Simulation summary

| compound | space group | experiment | functional | remark | formation energy from the elements [eV per atom] |
|---|---|---|---|---|---|
| Pb3Se4 | C2/m | - | DFT (r2SCAN) | - | -0.42 |
| GaBaH5 | F-43m | - | DFT-PBEsol | - | -0.30 |
| AlGa2BAs4 | P3m1 | - | SCAN | doubtful: it includes the strain energy of another functional's geometry | -0.19 |
| Ga6N3PAs2 | P31m | - | hybrid DFT (HSE06) | - | -0.14 |
| ordered Zr0.5Hf0.5Se2 | C2/m | - | RPA@r2SCAN | - | -1.49 |
| W2MoSi2C5 | P3m1 | - | hybrid DFT (HSE06) | - | 0.39 |
| ordered Zn0.5Cd0.5Se | P4/mmm | - | PET-OMat-S (machine-learned potential) | - | -0.40 |
| Ga4NSb2As | I-42m | - | hybrid DFT (HSE06) | - | -0.14 |
| Ba2Mg3Ge | R-3m | - | AM05 | - | -0.22 |
| Ni2CuAl | Pmmm | Ni2CuAl (alloy, Pm-3m): formation enthalpy = -155.6 kJ/mol (high-temperature direct reaction calorimetry) | r2SCAN+rVV10 | - | -0.35 |
| NiBaAs | P-6m2 | - | hybrid DFT (HSE06) | - | -0.80 |
| Sc6Si2GeSe3 | C2/m | - | DFT (r2SCAN) | - | -1.37 |
| Pb3SrSe4 | Cmmm | - | DFT-PBEsol | - | -0.92 |
| Hg6CdS7 | R3m | - | DFT-PBEsol | - | -0.26 |
| Sn4RuP4 | P1 | - | DFT (r2SCAN) | - | -0.19 |
| Ti3Te4 | R-3m | - | DFT (r2SCAN) | doubtful: it includes the strain energy of another functional's geometry | -0.69 |
| CuPt5 | P-62m | - | DFT-PBEsol | - | 0.01 |
| In2Ga3P5 | R3m | - | hybrid DFT (HSE06) | - | -0.41 |
| Ti3Ge | Pm-3n | - | DFT (LDA) | - | -0.50 |
| ZrHfPb2O6 | R3 | - | DFT-PBEsol | - | -2.51 |
| Al6InP4Sb3 | Cm | - | DFT (r2SCAN) | - | -0.45 |
| BaNaAs | P63/mmc | - | DFT (r2SCAN) | - | -0.95 |
| Sc2BiLaO6 | R3 | - | SevenNet-l3i5 (machine-learned potential) | - | -2.94 |
| MgCdPb4S2Se4 | Cm | - | rSCAN | - | -0.79 |
| NiCuP | P4/nmm | - | PET-OMat-S (machine-learned potential) | - | -0.25 |
| SnCd3Se4 | I-42m | - | PET-OMAD-S (machine-learned potential) | - | -0.43 |
| Au3Cd | Pm-3m | - | DFT-PBEsol | - | -0.14 |
| TaPd6Zn | P4/mmm | - | DFT-PBEsol | - | -0.50 |
| SrZn5 | P6/mmm | - | PET-OMat-S (machine-learned potential) | - | -0.21 |
| SrMgZn | P4/nmm | - | DFT (r2SCAN) | - | -0.17 |
| ordered ZnS0.75Se0.25 | I4/mmm | - | hybrid DFT (HSE06) | - | -0.61 |
| HfBaP2 | R-3m | - | DFT (LDA) | - | -1.17 |